Calculated properties

According to PW91, a neutral Cl vacancy in MgCl2 [P42/mnm] (under -1% of biaxial strain in the (001) plane, 24-atom cell) (remark: doubtful: a missing or small moment may come from starting with too little spin, or none) has a net spin moment of the cell of 0.000 μB and a largest spin moment on one atom of 0.000 μB.
At the GGA-PBEsol level, a slab cut parallel to the (100) plane of ZnPtZr4 (about 11 Å thick ({001} on the underlying tetragonal axes)) shows a density of states within about 0.2 eV of the Fermi level of 1.208 states/eV per atom.
At the GGA-PBEsol level, orthorhombic calcium bromide (001) (4.3 Å film) shows a mean distance to the nearest neighbour of 2.767 Å, a distance between the film's outermost nuclei of 2.882 Å and a shortest distance between two atoms of 2.767 Å.
At the GGA-PBE level, KAu4Sn2 [I4/mcm] shows a lattice constant a of 9.078 Å and a lattice constant c of 8.374 Å.
According to r²SCAN, the point defect V_Br⁰ in cubic rubidium hexabromotellurate (36-atom cell) has a net spin moment of the cell of 0.999 μB and a largest spin moment on one atom of 0.358 μB.
According to HSE06@PBE, fluorite-type strontium chloride (111) [Fm-3m, cubic] (8.0 Å film) has a calculated band gap of 6.58 eV. In the lab, bulk SrCl2 (Fm-3m) shows a band gap of 7.5 eV (Cl K and L2).
According to r²SCAN, AcN (actinium nitride) [P63mc, hexagonal] has a lattice constant a of 4.288 Å, a lattice constant c of 6.269 Å, a density of 8.020 g/cm³, a mean distance to the nearest neighbour of 2.543 Å and a shortest distance between two atoms of 2.543 Å.
At the GGA-PBEsol level, rock-salt titanium nitride (001) [Fm-3m, cubic] (18.9 Å film) shows a density of states within about 0.2 eV of the Fermi level of 0.392 states/eV per atom.